Within PET-OMAD-S (machine-learned potential), hexagonal Al$_4$SiC$_4$ (+1.5% isotropic strain within the (0001) plane) is found to have a volume of 12 Å³ per atom. When unstrained Al4SiC4 (P63mc) is measured, the volume is 11.20 Å³/atom (298 K, diffraction).

Within r²SCAN, monoclinic CsK$_2$In$_2$I$_5$ (space group C2/m) is found to have a volume of 47 Å³ per atom.

Within r2SCAN+D3(BJ), CdI2-type ZrTe$_2$ (+4.5% uniaxial strain parallel to [1$\bar{1}$00]) is found to have a volume of 32 Å³ per atom.

tetragonal Ir$_2$CuZn (space group P4mm) (-0.75% uniaxial strain parallel to [100]) was studied in LDA, where its volume equals 13 Å³ per atom.

Within BEEF-vdW, cubic MgHfZn$_2$ (space group Fm$\bar{3}$m) is found to have a volume of 18 Å³ per atom.

LaIn4AgS8 (space group R3m) was studied in r²SCAN, where its volume equals 24 Å³ per atom.

rhombohedral NaBiSn$_2$O$_6$ (space group R3) was studied in LDA, where its volume equals 13 Å³ per atom.

trigonal ordered Mg$_{0.25}$Zn$_{0.75}$O (space group P3m1) was studied in r²SCAN, where its volume equals 12 Å³ per atom.

Within r²SCAN, tetragonal BaCd$_2$AgSi (space group I4mm) is found to have a volume of 25 Å³ per atom.

Within AM05, ScAuSi (space group F-43m) is found to have a volume of 19 Å³ per atom. As measured, ScAuSi (P-6m2) has a volume of 17.42 Å³/atom (diffraction).

Within r²SCAN, hexagonal GaAl$_2$N$_3$ (space group P6$_3$mc) (-0.5% isotropic strain within the (0001) plane) is found to have a volume of 11 Å³ per atom.

Within r²SCAN, orthorhombic InGaAlN$_3$ (space group Pmm2) is found to have a volume of 12 Å³ per atom.

SiGe (space group P-3m1) (-1.5% biaxial strain in the (0001) plane) was studied in PET-OMat-S (machine-learned potential), where its volume equals 21 Å³ per atom.

Within HSE06+D3(BJ), Ga2S5 (space group C2/m) is found to have a volume of 20 Å³ per atom.

Y2Zn2Te (space group P-6m2) was studied in r²SCAN, where its volume equals 24 Å³ per atom.

orthorhombic Sr$_2$MgSb$_2$ (space group Cmc2$_1$) was studied in PBEsol, where its volume equals 33 Å³ per atom.